Calculated properties

Q: What does r2SCAN+rVV10 give for Sb4BNAs4 in I-4?
A: The calculated energy band gap is 0.00 eV.

Q: What does DFT-LDA give for Se3 Te1 V1 W1 in P3m1 (in the NbWSe₃Te lattice)?
A: The net magnetization is 0.12 μB/atom.

Q: What does DFT (PBEsol) give for Ba2SrMg in F-43m?
A: The isotropic shear modulus μ (Hill approximation) is 8.23 GPa, the Young's modulus (Voigt–Reuss–Hill average) is 20.09 GPa, the c11 is 16.74 GPa, the c12 is 9.66 GPa, the c44 is 14.30 GPa and the direction-averaged Drude plasma frequency is 2.183 eV.

Q: What does r2SCAN+rVV10 give for AlSnTe3 in P-31m (-1% biaxial strain in the (0001) plane)?
A: The softest optical mode frequency at q = 0 (negative if unstable) is 30.70 1/cm.

Q: What does DFT (PBEsol) give for Al1 B4 Re1 in P6/mmm?
A: The volume per atom is 8.5 Å3/atom.

Task: estimate the r2SCAN+D3(BJ)+SOC result for Ba2Ag5LaSe5S in Cm (+0.5% biaxial strain in the (010) plane).
Answer: calculated minimum direct energy gap 1.587 eV

Task: estimate the evGW0@r2SCAN result for Ni3 O8 V2 in P-1.
Answer: calculated energy band gap 2.88 eV
In experiments on Ni3 O8 V2 (Kagome staircase, Cmce), the band gap is 2.29 eV (single crystal, 300 K, optical absorption).

Task: estimate the r2SCANh result for Li1 Se2 Y1 in I4₁/amd (in the LiYS₂ lattice).
Answer: calculated minimum direct energy gap 2.261 eV

Task: estimate the HSE06 hybrid DFT result for Cl1 Eu1 F1 in P4/nmm.
Answer: net magnetization 2.33 μB/atom

Q: What does PET-OMat-S (machine-learned potential) give for Ir1 Sr1 Zn1 in P-6m2?
A: The K0 is 65 GPa.

Q: What does DFT (PBEsol) give for Br1 F6 K1 in R-3?
A: The softest optical mode frequency at q = 0 (negative if unstable) is 40.21 1/cm, the ⟨ε∞⟩ is 2.407, the polarization-averaged long-wavelength refractive index is 1.551 and the double refraction (ne − no) is 0.037.

Task: estimate the PET-OMAD-S (machine-learned potential) result for As4 Ir4 S1 Se3 in R3.
Answer: softest optical mode frequency at q = 0 (negative if unstable) 106.0 1/cm

Task: estimate the HSE06@PBE result for Au1 F1 in I4₁/amd.
Answer: calculated minimum direct energy gap 1.350 eV

Q: What does PET-MAD-S 1.6 (machine-learned potential) give for Pb1 Se3 Te2 Zn4 in Cm?
A: The K0 is 42 GPa.

Task: estimate the HISS result for Al2 As2 In3 P3 in R3m.
Answer: volume per atom 24.2 Å3/atom

Q: What does HSE12 give for S1 Ti2 in P6₃/mmc (in the Hf₂S lattice)?
A: The calculated energy band gap is 0.00 eV.
As measured, unstrained S1 Ti2 (Pnnm) has a band gap of 0 eV (metallic, no gap).

Q: What does r2SCAN+D3(BJ)-ATM give for Be1 Mg3 Te4 in Cm?
A: The ⟨ε∞⟩ is 5.437 and the polarization-averaged long-wavelength refractive index is 2.332.

Task: estimate the r2SCAN+D4 result for B3GaN4 in P3m1.
Answer: calculated minimum direct energy gap 3.578 eV

Task: estimate the rVV10 result for Hf1 Se3 Te1 Zr1 in P3m1 (uniaxial strain ε = -1.5% along [1-100]).
Answer: calculated energy band gap 0.00 eV

Q: What does DFT-LDA give for BaCaSn3O8 in Cm (remark: doubtful: it includes the strain energy of another functional's geometry)?
A: The formation energy per atom is -2.48 eV atom⁻¹.

Task: estimate the Hartree-Fock result for Hg5 Se2 Te3 in R3m.
Answer: volume per atom 35.2 Å3/atom

Task: estimate the rev-vdW-DF2 result for Ag3 Li1 in Pm-3m (remark: doubtful).
Answer: DOS near EF (about ±0.2 eV) 0.337 states/eV per atom and Fermi velocity averaged over the Fermi surface 9.638 10⁵ m/s

Q: What does HSE06 hybrid DFT give for Na4ZnAs2 in R-3m (-0.8% biaxial strain in the (0001) plane)?
A: The length of lattice vector a is 5.067 angstrom, the lattice constant c is 25.36 angstrom, the mass density is 2.713 g/cc, the mean nearest-neighbor separation is 2.693 angstrom, the distance from arsenic to the closest atom in its first coordination shell is 2.301 angstrom and the longest As–X distance (X = first-shell neighbor) is 2.301 angstrom.

Task: estimate the DFT (PBEsol) result for Al1 As2 Ga3 Sb2 in P3m1 (-3% (11-20) biaxial strain).
Answer: volume per atom 24.6 Å3/atom